Computed values

compound	space group	measured	method	result
orthorhombic InGdBa2Se5	No. 36	a = 4.269, b = 18.79, c = 13.269 Å (153 K, diffraction, on the paper's own axes)	optB86b-vdW	lattice parameter along the a axis 4.294 Å; length of lattice vector b 18.805 Å; lattice parameter c 13.269 Å
cubic LaB6	No. 221	bulk modulus 164 GPa (CaB6 type)	B3LYP	bulk modulus B0 175 GPa